Computed values

antifluorite Rb2O in Fm-3m was studied in DD-RSH-CAM, where its theoretical bandgap equals 3.99 eV.
Within SG4, β-PtO2 in Pnnm (-3% uniaxial strain along [001]) is found to have a theoretical bandgap of 0.73 eV. As measured, PtO2 (P-3m1) has a band gap of 1.8 eV (nanostructure, quoted from Jin et al.).
Within PET-OMat-S (machine-learned potential), ordered CdS$_{0.25}$Te$_{0.75}$ in No. 12 (remark: without LO-TO splitting) is found to have a highest phonon wavenumber at q = 0 (without LO–TO splitting) of 164 cm^-1.
ordered Mg$_{0.5}$Zn$_{0.5}$O in No. 141 (-2.25% biaxial strain in (001), no Poisson relaxation) was studied in DSH, where its theoretical minimum direct energy gap equals 6.222 eV. In the lab, Mg0.5Zn0.5O (alloy, P63mc) shows a band gap of 4.5 eV (film).
Within GGA-PBEsol, rock-salt tin selenide is found to have a mass per unit volume of 6.228 g/cc, an avg. NN distance r$_{NN}$ of 2.976 Å, a unit-cell parameter a of 5.952 Å and an average Sn-site bond length (6 nearest neighbors) of 2.976 Å. When it is measured, a = 5.99 Å (NaCl type, 298 K). When SnSe (orthorhombic, Pnma) is measured, the density is 6.18 g/cm³.
Within r2SCANh, Pb$_3$Sn$_3$SeS$_5$ in No. 8 (biaxially strained by +1.5% in the (100) plane) is found to have a theoretical minimum direct energy gap of 1.391 eV.
Within r²SCAN, WZ aluminum arsenide is found to have a longitudinal wave velocity of the polycrystalline aggregate of 6.039 km/s, a v$_t$ (polycrystal) of 3.446 km/s and a θ$_D$^el of 401.6 K. Measurements on AlAs (F-43m) find a longitudinal speed of sound of 5.7 km/s (approximate, derived from GaAs/AlAs superlattice line frequencies with elastic model, along growth axis, Raman folded acoustic phonons). Measurements on AlAs (sphalerite, F-43m) find a Debye temperature of 417 K.
Within HSE, NaAlSe$_2$ in No. 164 is found to have a formation energy per atom of -1.13 eV/atom.
Within r2SCAN+D3(BJ), Cu2S in C2/m (remark: doubtful) is found to have a V/N of 14.1 Å³ per atom. Measurements on Cu2S (P43212) find a volume of 15.02 Å³/atom (diffraction).
Within PET-MAD-S 1.6 (machine-learned potential), AgGa$_3$As$_2$Te$_2$ in No. 115 is found to have a G$_{VRH}$ of 24.83 GPa, an E$_{Hill}$ of 64.38 GPa, a stiffness matrix element C11 of 93.69 GPa, a stiffness matrix element C12 of 21.53 GPa, a stiffness matrix element C13 of 40.44 GPa and a stiffness matrix element C33 of 83.40 GPa.
Ba2TeSe2S in P1 was studied in SCAN (remark: doubtful: it includes the strain energy of another functional's geometry), where its formation energy per atom equals -1.55 eV/atom.
HgIn$_4$As$_4$S in No. 160 was studied in SevenNet-l3i5+D3(BJ) (machine-learned potential), where its formation energy per atom equals -0.20 eV/atom.
Within r²SCAN, scheelite-type calcium tungstate (+1.5% biaxial strain in (001), no Poisson relaxation) is found to have an avg. NN distance r$_{NN}$ of 1.901 Å, a shortest bond length from O to its first coordination sphere of 1.791 Å and a longest O bond length in the first coordination shell of 1.791 Å.
MgFe$_2$O$_3$ in No. 12 (at 1.5 GPa) was studied in GGA-PBEsol (remark: not the ground state), where its D(E) averaged from about 0.4 eV below to about 0.4 eV above E$_F$ equals 0.578 states/eV per atom, its highest Γ-point phonon frequency of the simulation cell equals 491.8 cm^-1 and its highest spin magnetic moment among all atomic sites equals 3.304 μ_B.
Mo2PtNi in Pmm2 (on the lattice of Mo2PtAg) was studied in GGA-PBEsol, where its bulk resistivity at room temperature equals 29.2 μΩ-cm.
Ti$_3$Sn in No. 221 (+1.6% biaxial strain in (001), no Poisson relaxation) was studied in HSE, where its frequency of the lowest Γ-point optical mode (negative values denote imaginary frequencies) equals 106.9 cm^-1.
LiAgNb2O6 in R3 was studied in r²SCAN, where its formation energy per atom equals -2.42 eV/atom.
Within GGA-PBEsol, Mg$_5$Au in No. 123 (remark: without LO-TO splitting) is found to have a highest phonon wavenumber at q = 0 (without LO–TO splitting) of 256 cm^-1.
MgAg$_2$SnSe$_4$ in No. 111 was studied in GGA-PBEsol, where its D(E) averaged from about 0.2 eV below to about 0.2 eV above E$_F$ equals 0.095 states/eV per atom.
Within GGA-PBEsol, K$_2$LiInCl$_6$ in No. 164 is found to have a theoretical bandgap of 3.43 eV.
Within r²SCAN, RuAl$_3$ in No. 136 is found to have a highest Γ-point phonon frequency of the simulation cell of 440.3 cm^-1.
Within SevenNet-0 (machine-learned potential), Y$_3$AlAs$_4$ in No. 160 is found to have a stiffness matrix element C44 of 8.57 GPa, a ν (Hill average) of 0.390, a longitudinal wave velocity of the polycrystalline aggregate of 4.199 km/s, a v$_t$ (polycrystal) of 1.783 km/s and a θ$_D$^el of 189.8 K.
ordered Cd$_{0.5}$Hg$_{0.5}$Se$_{0.5}$Te$_{0.5}$ in No. 6 (-1.6% [001] uniaxial strain) was studied in r²SCAN, where its longest Se bond length in the first coordination shell equals 2.721 Å and its average strain perpendicular to the loading direction equals 0.564 %.
Within HSE, Ni$_2$Co$_3$Pd in No. 187 (biaxially strained by -0.5% in the (11-20) plane) (remark: doubtful: the cell isn't fully relaxed) is found to have a total magnetic moment per atom of 1.44 Bohr magnetons per atom.
MoSeTe in No. 164 was studied in optB88-vdW (remark: without LO-TO splitting), where its highest phonon wavenumber at q = 0 (without LO–TO splitting) equals 270 cm^-1.
ordered In$_{0.25}$Ga$_{0.25}$Al$_{0.5}$Sb in No. 111 was studied in r²SCAN, where its mass per unit volume equals 4.903 g/cc, its avg. NN distance r$_{NN}$ equals 2.696 Å, its unit-cell parameter a equals 6.269 Å, its c-axis length equals 6.252 Å and its average Sb-site bond length (4 nearest neighbors) equals 2.713 Å.
Au$_5$Ge in No. 2 was studied in HSE, where its theoretical bandgap equals 0.00 eV.
LaZrCo$_2$Pb$_2$ in No. 164 was studied in MACE-MPA-0 (machine-learned potential), where its G$_{VRH}$ equals 47.30 GPa, its E$_{Hill}$ equals 120.5 GPa, its stiffness matrix element C11 equals 177.9 GPa, its stiffness matrix element C12 equals 65.33 GPa, its stiffness matrix element C13 equals 58.65 GPa and its stiffness matrix element C33 equals 105.1 GPa.
Within r2SCAN+rVV10, Ru3Cu2Ag in P3m1 (on the lattice of Ru3Ir2Ag) is found to have a D(E) averaged from about 0.2 eV below to about 0.2 eV above E$_F$ of 0.866 states/eV per atom, a spin polarization around the Fermi energy of -7.26 % and a highest spin magnetic moment among all atomic sites of 1.150 μ_B.
Within r²SCAN, YCuS$_2$ in No. 10 is found to have a formation energy per atom of -1.63 eV/atom.
Ni$_2$PtB$_3$ in No. 12 was studied in PET-OMat-S (machine-learned potential), where its V/N equals 9.8 Å³ per atom.
Within r²SCAN, SnAs in P63/mmc (remark: doubtful) is found to have a mean Fermi velocity ⟨v$_F$⟩ of 9.767 10⁵ m/s.